delafossite CuAlO2 (R-3m), +1.5% biaxial strain in the (10-10) plane, other dimensions held | DFT-PBEsol | computed band-gap energy: 1.72 eV
Ir₂CdAl (P4/mmm) | DFT-HSE06 | computed band-gap energy: 0.00 eV
SrSiP₂ (I-42d) | DFT-PBEsol | computed band-gap energy: 0.96 eV
Hf₂ZrTaN₄ (Pmm2) | HISS | computed band-gap energy: 0.00 eV
CdPb2S3 (Immm) | DFT-HSE06 | computed band-gap energy: 1.18 eV
vacancy-ordered double perovskite Cs2ZrBr6 (Fm-3m) | DD-r2SCANH+SOC | computed band-gap energy: 5.27 eV; vs expt.: Cs2ZrBr6 (Fm-3m): optical gap 3.76 eV (nanostructure, UV-visible absorption onset)
MgGa2GeN4 (I-4) | DD-r2SCANH | computed band-gap energy: 3.73 eV
Ba₂GaAl (R3m) | optB86b-vdW+U | computed band-gap energy: 0.00 eV
Al₃As₂Sb (P3m1), +1% (0001) biaxial strain | DFT-HSE06 | computed band-gap energy: 1.39 eV
Ga5AlN4As2 (P3m1), on the lattice of Ga5AlN4P2 | DFT-HSE06 | computed band-gap energy: 0.00 eV
GdCo₃Pt₂ (P6/mmm) | DFT-HSE06 | computed band-gap energy: 0.00 eV
Pt2Si2S3O3 (Cm) | SCAN+rVV10 | computed band-gap energy: 1.60 eV
Ag₃PS₄ (P-43m), +1.5% (111) biaxial strain | DFT-r2SCAN | computed band-gap energy: 0.37 eV; vs expt.: unstrained Ag3PS4 (Pmn21): optical gap 2.43 eV (at room temperature, by diffuse reflectance)
Cs₂Rb₂BeAsP (R3m) | WC | computed band-gap energy: 0.86 eV
β-Ca₃N₂ | B1WC | computed band-gap energy: 1.78 eV; vs expt.: Ca3N2 (α, anti-bixbyite, Ia-3): band gap 1.55 eV
Cd₂MgZn₃O₆ (P1) | HSEsol | computed band-gap energy: 1.95 eV
YRu2SiP (I4mm), on the lattice of YFe2SiP | DFT-HSE06 | computed band-gap energy: 0.00 eV
LiCa₂PO (P4/mmm) | CAM-B3LYP | computed band-gap energy: 3.99 eV
Co3Ag3O4 (R-3m) | DFT-HSE06 (remark: not the ground state) | computed band-gap energy: 0.00 eV
CdZn₃S₂Se₂ (Pm) | DFT (LDA) | computed band-gap energy: 1.06 eV
Ta₂ZrCN₂ (Pm) | DFT-PBEsol | computed band-gap energy: 0.00 eV
AlBP2 (R3m), at 8 GPa | DFT-r2SCAN | computed band-gap energy: 0.56 eV
HgGa₄As₄Se (R3m) | GW (G0W0@r2SCAN) (remark: doubtful: the k-mesh, or the interpolation on it, may be too coarse) | computed band-gap energy: 1.07 eV
KAuH2 (R-3m) | DSH | computed band-gap energy: 5.51 eV